First-principles data

compound & space group & system & theory & calculated E$_g$ [eV] & experiment \\
\hline
tetragonal rutile stannic oxide & - & under 3 GPa pressure & LDA & 1.28 & SnO2 (P42/mnm) at ambient pressure: band gap = 3.6 eV (300 K, optical) \\
zinc-blende beryllium selenide & F$\bar{4}$3m, #216 & -1.5% equibiaxial strain in (001) & PBEsol & 2.31 & unstrained BeSe (F-43m): band gap = 4.2 eV \\